r²SCAN run on zincblende ZnS in F4̄3m finished: shear elastic modulus = 36 GPa, Young's modulus E = 93 GPa [experiment: shear modulus = 30.9 GPa (isotropic average of measured elastic constants), Young's modulus = 74.5 GPa (Cleartran grade)]
r²SCAN+U run on monoclinic WO₃ in P2₁/c finished: IR intensity of the strongest mode = 1947 km/mol per formula unit, summed intensity of all IR-active modes per unit volume = 174.54 km/mol per Å³, relative contribution of the strongest band to the total infrared intensity = 21 %, frequency of the highest optical mode at q = 0 neglecting LO–TO splitting = 1075 1/cm
r²SCAN run on TlSr₂Sm₂Ni₂O₉ in Fmm2 finished: V/N = 13.0 Å³/atom
r²SCAN run on ScW₄C₅ in P6₃/mmc finished: bandwidth of hyperbolic dispersion = 0.15 eV, CIELAB chroma C*ab = 5, L* = 70, a* value = -2, b* value = -5, lowest plasma energy ħω_p over all polarisations = 1.40 eV
phonons alone in PBEsol, with the spins held in order, at 300 K run on FeCo₂ in P3̄m1 finished: electron-phonon resistivity ρe-ph at room temperature = 6.08 micro-ohm cm, phonon-limited electron mean free path at room temperature = 28.9 nm
r²SCAN+rVV10 run on LiZnPSe4 in I-4 finished: shear elastic modulus = 14 GPa, Young's modulus E = 36 GPa
HSE06+D3 run on 4H-SnS2 in P63mc finished: magnetic moment per atom = 0.00 Bohr magnetons per atom
Boltzmann equation in PET-MAD, on a structure that the potential relaxed and DFT didn't run on LuOBr in P4/nmm, temperature: 300 finished: mean LTC at room temperature (phonon Boltzmann equation, machine-learned force field) = 5.95 W/mK, phonon thermal conductivity in the direction of highest conductivity at room temperature from Boltzmann transport calculations with an ML potential = 8.67 W/mK, lattice contribution to the thermal conductivity at room temperature, minimized over direction (Boltzmann equation, ML interatomic potential) = 0.51 W/mK, ratio of largest to smallest principal lattice thermal conductivity at room temperature from the phonon Boltzmann equation with a machine-learnt potential = 17.15, direction-averaged LTC in the isotopically pure limit at room temperature (MLP-based phonon BTE) = 5.99 W/mK, mode-averaged relative phonon linewidth ⟨Γ/ω⟩ (MLFF + BTE, 300 K) = 1.70 %
HSE run on Tl₂Ca₂O₅ in C2/m, temperature: 300 finished: phonon thermal conductivity along c at room temperature from Boltzmann transport calculations with the HSE06 hybrid functional = 1.44 W/mK
r²SCAN run on MgZr₂H₆ in P3̄m1 finished: magnetic moment per atom = 0.00 Bohr magnetons per atom
HSE run on NaSiP₃ in P4̄2₁m finished: calculated bandgap = 1.57 eV
r²SCAN+rVV10 run on Cs₄BeBiAs in P2₁/m finished: enthalpy of formation = -0.51 eV/atom
r²SCAN+rVV10 run on (110)-oriented CuGaTeSe surface in Cc finished: γ_surf = 0.58 J/m²
r²SCAN run on CoNi in I41/amd, (213) surface finished: γ_surf = 2.54 J/m²
r²SCAN+rVV10 run on Pt₅Hf₄SnS₂₀ in C2/m finished: enthalpy of formation = -0.98 eV/atom
r²SCAN+rVV10 run on CsAu₂ in Pmma finished: enthalpy of formation = -0.23 eV/atom
r²SCAN+U run on rock-salt CoO in Fm-3m finished: ρ_calc = 6.43 g/cc, E_compound − E_competing phases = -68 meV per atom [experiment: density = 6.438 g/cm³ (298 K)]
r²SCAN+rVV10 run on Li2HgSiSe4 in I-42m finished: shear elastic modulus = 16 GPa, Young's modulus E = 43 GPa
r²SCAN+U run on KNaNi₂O₄ in P1 finished: Debye velocity vD = 2.37 km/s, maximum sound velocity over all directions = 7.80 km/s, lowest elastic wave velocity along any direction = 0.90 km/s, acoustic impedance Z (polycrystal) = 17.6 MRayl, Cahill minimum thermal conductivity κ_min at room temperature = 0.83 W/mK
r²SCAN+rVV10 run on Si₂Te₃ in P3̄1m finished: magnetic moment per atom = 0.00 Bohr magnetons per atom
r²SCAN run on Mn₃Cu₂As₃ in I4/mmm finished: ρ_calc = 6.64 g/cc, E_compound − E_competing phases = 55 meV per atom, cohesive energy of the solid = 3.54 eV/atom, electronic DOS g(EF) = 0.19 per eV per atom
r²SCAN run on Sc17Ti18N36 in C2/m finished: compression modulus = 247 GPa
r²SCAN run on Be₂Ge₅N₈ in Pnma finished: shear elastic modulus = 117 GPa, Young's modulus E = 285 GPa
r²SCAN+rVV10 run on KNaGa2BiSb7 in Pmn21 finished: V/N = 31.6 Å³/atom